Simulation summary

YLaO3 (P-6m2, No. 187), (0001) in-plane biaxial strain of +1.6%, no out-of-plane cell relaxation
functional: LDA
hole mass (harmonic mean over directions): 1.567 m_e
energy relative to the unstrained cell: 6.951 meV/atom
mean in-plane stress, positive in tension: 3.613 GPa

B20 CoSi, under biaxial strain of -1.5% in the (110) plane
functional: B3LYP
calculated band gap: 0.6 eV

2H-WSe2 (P6_3/mmc, No. 194)
functional: r²SCAN+rVV10
hole mass (harmonic mean over directions): 0.828 m_e
observed: WSe2 (single layer, P63/mmc): hole mass = 0.54 m_e (monolayer, film, ARPES)

AuH (P6_3mc, No. 186)
functional: PBEsol+D3(BJ)
density of states within about 0.2 eV of the Fermi level: 0.143 states/eV per atom

Ni6CrTa (Pmm2, No. 25)
functional: r2SCAN
density of states within about 0.4 eV of the Fermi level: 0.864 states/eV per atom
largest spin moment on one atom: 2.647 μB

Ta3ReS6Se2 (Imm2), +1.5% biaxial strain in the (010) plane
functional: rVV10
calculated band gap: 0.0 eV

Cr2InC (P63/mmc)
functional: PBEsol
net magnetic moment: 0.3 μB per atom

Ir5Sc4Y (P4/mmm, No. 123)
functional: PET-OMat-S (machine-learned potential)
elastic constant C44: 71.86 GPa
Poisson's ratio (Hill average): 0.320
longitudinal speed of sound in a polycrystal: 4.498 km/s
transverse speed of sound in a polycrystal: 2.315 km/s
elastic Debye temperature: 297.3 K

GdCsS2 (P6_3/mmc, No. 194)
functional: MACE-MPA-0 (machine-learned potential)
volume: 30 Å³ per atom
observed: volume = 29.35 Å³/atom (293 K, diffraction)

Zn2AgMgSe4 (Ama2, No. 40)
functional: r2SCAN
formation energy: -0.7 eV per atom

Mg2Ga (Pnma)
functional: r²SCAN+rVV10
calculated band gap: 0.0 eV

C2H8N2 (P2_1/c, No. 14), under 4 GPa pressure
functional: HSE06+D3
calculated smallest direct gap: 6.235 eV

Ga3In2NSb4 (R3m, No. 160)
functional: MACE-MPA-0 (machine-learned potential)
remark: without LO-TO splitting
highest zone-center phonon frequency: 541 cm⁻¹

SrZnSi (P-6m2), on the lattice of LaZnSi
functional: r2SCAN
bulk modulus: 68 GPa

ordered TiReS3.5Se0.5 (P3m1, No. 156), under 2 GPa pressure
functional: r²SCAN+D3(BJ)
lattice constant a: 3.279 Å
lattice constant c: 23.21 Å
density: 5.927 g/cm³
mean distance to the nearest neighbour: 2.407 Å
mean distance from the Ti site to its 6 nearest neighbours: 2.414 Å

USbBi (P4/nmm), +3.6% biaxial strain in the (001) plane
functional: SCAN+rVV10
net magnetic moment: 0.0 μB per atom

Pb4Pd3 (R-3m, No. 166)
functional: PET-MAD-S 1.6 (machine-learned potential)
remark: without LO-TO splitting
highest zone-center phonon frequency: 168 cm⁻¹

PbCoRuO6 (P312, No. 149), -2.25% axial strain in the [0001] direction
functional: PBEsol
net magnetic moment: 0.1 μB per atom

Ru2CuAg3 (Amm2, No. 38), (001) in-plane biaxial strain of +1.5%, no out-of-plane cell relaxation
functional: r2SCAN
density of states within about 0.2 eV of the Fermi level: 0.641 states/eV per atom
spin polarisation near the Fermi level: -51.90 %
largest spin moment on one atom: 1.900 μB
energy relative to the unstrained cell: 6.782 meV/atom
mean in-plane stress, positive in tension: 4.635 GPa

Hf3PO (Cmcm, No. 63)
functional: optPBE-vdW
density of states within about 0.2 eV of the Fermi level: 0.543 states/eV per atom

Ti2Sr2Sb2OF2 (I4/mmm, No. 139)
functional: r2SCAN
remark: without LO-TO splitting
highest zone-center phonon frequency: 471 cm⁻¹

Ta2WCo5Ni4 (Pmm2)
functional: SevenNet-l3i5 (machine-learned potential)
lowest optical phonon at the zone centre (negative if imaginary): 72.04 cm⁻¹

Mg2Au2Ca3Sb4 (P-3m1, No. 164)
functional: r2SCAN
formation energy: -0.9 eV per atom

ZrSe2O6 (P-3m1, No. 164)
functional: DD-RSH-CAM
calculated band gap: 6.7 eV